DFT results

| Crystal | Symmetry | experiment | Theory | Result |
|---|---|---|---|---|
| MnNi | P4/mmm | MnNi (CuAu (L1_0) type, P4/mmm): ordered moment 4 μB (for Mn, 77 K, neutron diffraction) | revPBE | spin moment of Mn 3.23 μB; spin moment of Ni 0.00 μB |
| Ti2Ag | I4/mmm | - | revTPSS | volume 16.8 Å³ per atom |
| tetragonal WCaO4 | - | C33 125 GPa (scheelite, single crystal, 298 K), C44 34 GPa (single crystal, 293 K), C66 47.7 GPa (4.2 K, ultrasound velocities) | r2SCAN+D3 | elastic constant C33 140 GPa; elastic constant C44 35.3 GPa; elastic constant C66 43.1 GPa |
| monazite-type VLaO4 | - | - | r2SCANh | highest phonon at Γ with LO-TO splitting 963 cm⁻¹ |